DFT results

compound, space group, case, functional, atomic volume [Å3/atom], experimental value
Ge₅Si₃, "P3m1, #156", at 1.5 GPa, DFT-PBE, 22.1, -
HfFe₆Ge₆, "P6/mmm, #191", -, DFT-PBE, 13.8, volume 13.48 Å³/atom (diffraction)
Co4GeSi3, R3, -3.6% biaxial strain in the (10-10) plane, MACE-MPA-0 (machine-learned potential), 10.7, -
TiSn₃S₄Se₄, "C2/m, #12", +1% biaxial strain in the (010) plane, DFT-PBEsol, 24.0, -